When cerium disulfide in No. 129 is calculated with PBEsol, the density of states within about 0.4 eV of the Fermi level is 2.771 states/eV per atom.
We ran r²SCAN on ordered In0.25Ga0.25Al0.5P0.5Sb0.5 in No. 8 and found that its volume is 25.8 Å³ per atom.
We ran PET-OMat-S (machine-learned potential) on ordered AgAlSe1.5S0.5 in No. 5 and found that its formation energy is -0.66 eV per atom.
We ran LDA on Cr substituting for Si (9-fold site) in Pt2Si in P31m (1 in 9) and found that its density of states within about 0.4 eV of the Fermi level is 0.373 states/eV per atom, its spin polarisation near the Fermi level is 40.84 %, its net spin moment of the cell is 2.003 μB and its largest spin moment on one atom is 1.969 μB.
We ran LDA+U on Pb substituting for Al in AgZn2AlO4 in I-42m (1 in 4) (remark: doubtful) and found that its net spin moment of the cell is 0.001 μB and its largest spin moment on one atom is 0.000 μB.
We ran HSE06 on a two-dimensional crystal of Ge2I6Mg in No. 12 (1-layer slab) (remark: doubtful: it includes the strain energy of another functional's geometry) and found that its formation energy is -0.69 eV per atom.
We ran MGGAC on I6Li2Te in No. 148 and found that its computed band gap is 2.54 eV.
We ran HSE12 on a two-dimensional crystal of ordered GaTe0.5Se0.5 in No. 12 (1-layer slab) and found that its computed smallest direct gap is 2.662 eV. Experimentally, GaTe0.5Se0.5 (alloy, monoclinic, C2/m) has a band gap of 1.8 eV (nanostructure, photoluminescence).
We ran PET-OMat-S (machine-learned potential) on AlFeMn in No. 129 and found that its lowest optical phonon at the zone centre (negative if imaginary) is 146.9 cm⁻¹.
We ran r²SCAN on the (110) facet of AlMgNiRu in No. 216 (film 8.4 angstroms in thickness) and found that its mean distance to the nearest neighbour is 2.518 Å, its distance between the film's outermost nuclei is 6.994 Å and its shortest distance between two atoms is 2.467 Å.
When neutral v_Ga (next to 3 Ru and 6 Sc) in GaRuSc in No. 189 (vs. pure elements, 27 atoms/cell) is calculated with PET-OMAD-S (machine-learned potential), the formation energy is 2.20 eV.
We ran vdW-DF2 on a two-dimensional crystal of BiNi2S in No. 51 (1-layer slab) and found that its work function is 4.50 eV.
When O_N (site 1 of 2) in Al5AsN4 in No. 8 (1 of 12 replaced) is calculated with optB86b-vdW, the density of states within about 0.4 eV of the Fermi level is 0.065 states/eV per atom.
When Fe6GaGe in No. 187 is calculated with HSE06, the computed band gap is 0.00 eV.
When the (110) facet of Nb2TaW3 in No. 123 (film 4.5 angstroms in thickness) is calculated with r²SCAN, the density of states within about 0.2 eV of the Fermi level is 1.202 states/eV per atom.
We ran PBEsol on neutral Mo_Ge (next to 2 Ge and 8 Nb) in Ge3MoNb4 in No. 15 (vs. pure elements, 32 atoms/cell) and found that its formation energy is 2.08 eV.